Compound, Symmetry, System, experiment, Method, Remark, Result
Ru2AsSe, Pmm2, -, -, DFT (LDA), -, volumetric mass density 9.327 g/cm3; average nearest-neighbor distance ⟨d_NN⟩ 2.450 Å; unit cell dimension a 2.969 Å; unit-cell edge length b 3.357 Å; lattice parameter c 6.358 Å; average Se-site bond length (6 nearest neighbors) 2.639 Å
trigonal InGa5P5As, P3m1, under uniaxial strain of +2% in the [0001] direction, -, revPBE, -, volume 23.3 Å³ per atom
monoclinic Pb5SnSe6, P2/m, -, -, DFT-r2SCAN, -, unit cell dimension a 7.538 Å; unit-cell edge length b 4.351 Å; lattice parameter c 10.66 Å; volumetric mass density 7.736 g/cm3; average nearest-neighbor distance ⟨d_NN⟩ 3.062 Å; cell angle beta (conventional cell) 90.02 °
InPS4, I-4, -, -, PBEsol+D3(BJ), doubtful, conduction-band effective mass 0.43 m0
zinc-blende SiGe, F-43m, -, -, DFT-PBEsol, -, volume 21.5 Å³ per atom
α-PbO2-type TiO2, -, under uniaxial strain of -0.8% in the [001] direction, "unstrained TiO2 (P42/mnm): volume 10.39 Å³/atom (300 K, diffraction)", Buckingham (force field), -, volume 10.0 Å³ per atom
Mg3Au3GaSb, R3m, -, -, DFT-PBE, -, volume 20.8 Å³ per atom
monoclinic NbOBr3, C2/m, at the lattice parameters of PaOBr3, -, rVV10, -, frequency of the lowest Γ-point optical mode (negative values denote imaginary frequencies) 14.77 cm-1
rhombohedral TlBiSe2, R-3m, under biaxial strain of +1% in the (0001) plane, -, revPBE, -, "total energy per atom referenced to zero strain 1.142 meV atom⁻¹; average in-plane normal stress (+ tensile, − compressive) 0.580 GPa"
MnI2, -, "two-dimensional (2D) nanosheet, at the lattice parameters of MgI2", -, DFT-r2SCAN, -, electron affinity (EA) 3.77 eV
orthorhombic YCrO3, -, -, -, DFT-PBE, not the ground state, E_form -2.79 eV atom⁻¹
WMoSe4, -, "sheet, -2.4% biaxial strain in its plane", -, HSE06@PBE, "doubtful: the step to a band edge, which was taken from another method's bands, may not hold here", electron affinity (EA) 3.27 eV